Computed values

HSE06 predicts that K₂H₂VOF₅ (No. 15) has a calculated largest gap near E_F of 3.590 eV, a calculated energy of the lowest unoccupied state relative to the highest occupied state of 3.590 eV and a largest single-site spin moment (m_max) of 1.634 μ_B.
PBEsol predicts that LaSe₂ (No. 12) has a calculated largest gap near E_F of 1.213 eV and a calculated energy of the lowest unoccupied state relative to the highest occupied state of 1.213 eV. In the lab, LaSe2 (P21/c) shows a band gap of 1.06 eV (film, optical transmission).
rVV10 gives a neutral indium vacancy (VIn) in ordered In₀.₂₅Ga₀.₇₅Se (No. 25) (supercell of 32 atoms) a calculated largest gap near E_F of 0.406 eV and a calculated energy of the lowest unoccupied state relative to the highest occupied state of 0.000 eV.
LMBJ gives a tungsten-on-mercury substitution (WHg) in Cu₂HgSiSe₄ (No. 31) (substituted fraction x = 1/4) a calculated largest gap near E_F of 0.219 eV and a calculated energy of the lowest unoccupied state relative to the highest occupied state of 0.069 eV.
PBEsol predicts that Pb5SnTe6 (P2/m) has a calculated largest gap near E_F of 0.373 eV and a calculated energy of the lowest unoccupied state relative to the highest occupied state of 0.373 eV.
PBEsol gives a calcium-on-barium substitution (CaBa) in Ba₃W₂O₉ (No. 167) (substituted fraction x = 1/6) a calculated largest gap near E_F of 3.507 eV and a calculated energy of the lowest unoccupied state relative to the highest occupied state of 3.507 eV.
rev-vdW-DF2+U predicts that wurtzite-stannite Cu₂ZnGeS₄ (No. 31) has a calculated largest gap near E_F of 1.064 eV and a calculated energy of the lowest unoccupied state relative to the highest occupied state of 1.064 eV. Experiment gives Cu2ZnGeS4 (Pmn21) a band gap of 2.0 eV (orthorhombic).
HSE06 gives a selenium-on-chlorine substitution (SeCl) in Cs₂TlTiCl₆ (No. 148) (substituted fraction x = 1/18) (remark: doubtful) a calculated largest gap near E_F of 2.434 eV.
optB86b-vdW predicts that an arsenic-on-sulfur substitution (AsS) (next to 1 Th) in Cs₂BaThS₄ (No. 10) (As doping level: 25%) (remark: doubtful: the moment doesn't fit the electron count, so bands are partly filled on this k-mesh) has a calculated largest gap near E_F of 0.788 eV and a calculated energy of the lowest unoccupied state relative to the highest occupied state of 0.000 eV.
r2SCAN gives a neutral scandium vacancy (VSc) (site 3 of 3) in ordered Sc₀.₅Al₀.₅N (No. 8) (supercell of 36 atoms) a calculated largest gap near E_F of 1.170 eV and a calculated energy of the lowest unoccupied state relative to the highest occupied state of 0.000 eV.
vdW-DF-cx predicts that Mg₅MnS₆ (No. 12) has a calculated largest gap near E_F of 1.228 eV and a calculated energy of the lowest unoccupied state relative to the highest occupied state of 1.228 eV.
DD-r2SCANH predicts that an arsenic-on-sulfur substitution (AsS) (site 2 of 2) in SrCa₅S₆ (No. 12) (substituted fraction x = 1/24) (remark: doubtful) has a calculated largest gap near E_F of 1.972 eV.
r2SCAN gives a sulfur-on-selenium substitution (SSe) in Bi₂O₂Se (No. 139) (substituted fraction x = 1/5) a calculated largest gap near E_F of 0.923 eV and a calculated energy of the lowest unoccupied state relative to the highest occupied state of 0.923 eV.
HSE06 gives a neutral Cl-on-As antisite in Ca3AsClBr2 (P4/mmm) (28-atom cell) a calculated largest gap near E_F of 2.847 eV and a calculated energy of the lowest unoccupied state relative to the highest occupied state of 0.000 eV.
WC gives a silicon-on-aluminum substitution (SiAl) (site 3 of 3) in GaAl₆N₇ (No. 44) (Si doping level: 16.7%) a calculated largest gap near E_F of 2.771 eV and a calculated energy of the lowest unoccupied state relative to the highest occupied state of 0.000 eV.
LDA predicts that a lithium-on-silicon substitution (LiSi) (site 2 of 2) in moganite (SiO₂) (No. 15) (substituted fraction x = 1/18) has a calculated largest gap near E_F of 4.884 eV and a calculated energy of the lowest unoccupied state relative to the highest occupied state of 0.193 eV. In the lab, undoped SiO2 (α-quartz, P3121) shows a band gap of 8.9 eV.